Calculated properties

We ran PBEsol on V3MnO8 in No. 8 and found that its volume is 11 Å³/atom.
We ran AM05 on indium nitride in No. 136 and found that its volume is 16 Å³/atom. When InN (P63mc) is measured, the volume is 15.39 Å³/atom (diffraction).
We ran r2SCAN on SrTiNiAs2 in No. 119 and found that its c33 is 93.04 GPa, its c44 is 22.72 GPa, its isotropic Poisson ratio (VRH) is 0.314, its longitudinal sound velocity vl (polycrystalline) is 4.439 km s⁻¹, its aggregate shear-wave velocity VS is 2.310 km s⁻¹ and its θD from elastic constants is 282.1 K.
We ran MACE-MPA-0 (machine-learned potential) on IrAgCu2Co4 in No. 156 and found that its incompressibility is 145 GPa.